Computed values

- ZnGa₂O₄ spinel, Zr_{Zn} center, 1/8 substitution: HSE calculated largest eigenvalue gap in the neighborhood of the Fermi level 3.877 eV, calculated HOMO-LUMO gap 0.000 eV
- In₃AlNP₃ (space group Cm), Al_{In}× center (site 2 of 6), pure-element reservoirs, 48-atom supercell: r²SCAN+rVV10 (remark: doubtful: it includes the strain energy of another functional's geometry) energy of formation -0.98 eV
- YbHCl (space group P4/nmm): RS-DDH (remark: 4f levels left out) calculated energy band gap 5.62 eV
- CaMgNbN₃ (space group C2): optB88-vdW harmonic mean of the directional hole effective masses 0.593 m_0
- RhAuIn4 (space group P4/mmm): HSE calculated energy band gap 0.00 eV
- Mg₅ZnO₆ (space group P4/mmm), Zn_{Mg}× center (site 1 of 3), pure-element reservoirs, 48-atom supercell: PET-OMAD-S (machine-learned potential) energy of formation 2.80 eV
- Au2Ag3 (space group R-3m): DFT-LDA volume per atom 16.4 Å^3/atom
- Ca₃AsClBr₂ (space group P4/mmm): HSE calculated largest eigenvalue gap in the neighborhood of the Fermi level 2.546 eV, calculated HOMO-LUMO gap 2.546 eV
- TiRh₅Ga₄ (space group P4/mmm): r²SCAN+D3(BJ)-ATM average DOS within approximately ±0.2 eV of the Fermi level 0.382 states/eV per atom
- zircon-type ScVO4 (space group I41/amd): GGA-PBEsol volume per atom 11.6 Å^3/atom; vs experiment: volume 11.79 Å³/atom (296 K, diffraction)
- FeCo₅Ge₃ (space group P6₃/mcm), Ge_{Fe}× center, 36-atom supercell: GGA-PBEsol average DOS within approximately ±0.4 eV of the Fermi level 0.961 states/eV per atom, spin polarization P close to the Fermi level -22.59 %, net μ_spin per cell 13.51 μ_B, largest local spin magnetic moment μ_spin 2.364 μ_B
- NbCo₄Cu (space group F-43m), Zn_{Co} center, 1/16 substitution: vdW-DF average DOS within approximately ±0.4 eV of the Fermi level 1.193 states/eV per atom, spin polarization P close to the Fermi level -42.33 %, largest local spin magnetic moment μ_spin 0.883 μ_B